Calculated properties

TiCu₃ [Pm3̄m, #221] was studied in HSE06 (remark: doubtful), where its volume per atom equals 13.7 Å^3/atom. VN4 [P-1] was studied in PET-OMat-S (machine-learned potential) (remark: not the ground state), where its volume per atom equals 8.4 Å^3/atom. Within PBEsol, ordered KI₁.₅Br₀.₅ [C2/m, #12] is found to have a volume per atom of 49.3 Å^3/atom. SrNa₂S₂ [I4/mmm, #139] was studied in PBEsol, where its volume per atom equals 22.5 Å^3/atom. Ba₂Ag₆In [P3̄m1, #164] was studied in r²SCAN+D4+SOC, where its volume per atom equals 24.6 Å^3/atom. Na₂Li₄UO₆ [P3̄m1, #164] was studied in GAM, where its volume per atom equals 13.9 Å^3/atom. Within PET-OMat-S (machine-learned potential), K₂PdS₂ [Cmc2₁, #36] is found to have a volume per atom of 25.6 Å^3/atom. Within r2SCAN, Ba2TaO4 [I4/mmm] is found to have a volume per atom of 16.0 Å^3/atom. Fe₉Al₂Ga [C2/c, #15] was studied in PBEsol, where its volume per atom equals 11.4 Å^3/atom. Within MACE-MPA-0 (machine-learned potential), TaNiGa [Cmcm, #63] (-1% (010) biaxial strain) is found to have a volume per atom of 14.4 Å^3/atom. tetragonal YC2 [I4/mmm] was studied in HSE06, where its volume per atom equals 13.8 Å^3/atom. Experimentally, YC2 (I4/mmm) has a volume of 13.95 Å³/atom (diffraction). Within r2SCAN, B8 AlAs ([0001] axis strained uniaxially by -2%) is found to have a volume per atom of 17.9 Å^3/atom. As measured, unstrained AlAs (F-43m) has a volume of 22.67 Å³/atom (diffraction). Yb6O6SeS2 [P-31m] was studied in PBEsol, where its volume per atom equals 15.3 Å^3/atom. Within r2SCAN, In₄NAs₂Sb [R3m, #160] ([0001] axis strained uniaxially by -2%) is found to have a volume per atom of 26.4 Å^3/atom. Within r²SCAN+D3(BJ)+SOC, BaRh₂Sn [Pmmn, #59] is found to have a volume per atom of 24.0 Å^3/atom. Within PBEsol, Ir₃Rh₃Pt₂Al₈ [Fmm2, #42] (Fmm2 configuration, 57% heteroatomic pairs) is found to have a volume per atom of 13.5 Å^3/atom. BeCu₂ZrS₄ [Fmm2, #42] was studied in PBEsol, where its volume per atom equals 17.9 Å^3/atom. Hf2InTe4 [P2/m] (+3% uniaxial strain along [010]) was studied in SevenNet-l3i5 (machine-learned potential), where its volume per atom equals 35.2 Å^3/atom. Within r2SCAN, ordered In₀.₂Ga₀.₂Al₀.₆Sb [R3m, #160] (R3m configuration, 7% heteroatomic pairs) is found to have a volume per atom of 30.5 Å^3/atom. Co₄PdPt [Cm, #8] was studied in EAM (force field), where its volume per atom equals 12.4 Å^3/atom. In₄GaAlN₆ [P3, #143] was studied in PBEsol, where its volume per atom equals 13.8 Å^3/atom. Within HSE06, CoZr₄N₅ [I4/m, #87] (AFM, alternating (001) planes) is found to have a volume per atom of 11.6 Å^3/atom. Au₅Cu₃ [I4mm, #107] (P = 8 GPa) was studied in r2SCAN, where its volume per atom equals 14.7 Å^3/atom. InGaS₃ [Cmc2₁, #36] (-1.2% (010) biaxial strain) was studied in rev-vdW-DF2, where its volume per atom equals 22.2 Å^3/atom. Within PBEsol, IrNi₆AgAl₈ [Cmmm, #65] is found to have a volume per atom of 12.4 Å^3/atom. Within PET-OMat-S (machine-learned potential), ordered PbMg₀.₅Cd₀.₅SnSe₃ [C2, #5] (-1% (010) biaxial strain) is found to have a volume per atom of 26.6 Å^3/atom. Sc3Au2Zn2In2 [Cm] was studied in SevenNet-0 (machine-learned potential), where its volume per atom equals 19.9 Å^3/atom. Co₂Pt₃Ni₂ [I4mm, #107] ([110] axis strained uniaxially by -1.2%) was studied in r2SCAN, where its volume per atom equals 12.8 Å^3/atom. Within r2SCAN, A15 Mo3Pt [Pm-3n] (-2% biaxial strain in the (001) plane) is found to have a volume per atom of 15.1 Å^3/atom. When unstrained Mo3Pt (Pm-3n) is measured, the volume is 15.50 Å³/atom (diffraction). ordered SrCaSi₀.₅Ge₀.₅ [Imma, #74] (-3% (001) biaxial strain) was studied in PBEsol, where its volume per atom equals 29.4 Å^3/atom. Within PET-OMat-S (machine-learned potential), Ta15Ru [Pm-3m] is found to have a volume per atom of 17.9 Å^3/atom. Within r2SCAN, PtPdGeSi [Pm, #6] ([001] axis strained uniaxially by +1%) is found to have a volume per atom of 15.7 Å^3/atom.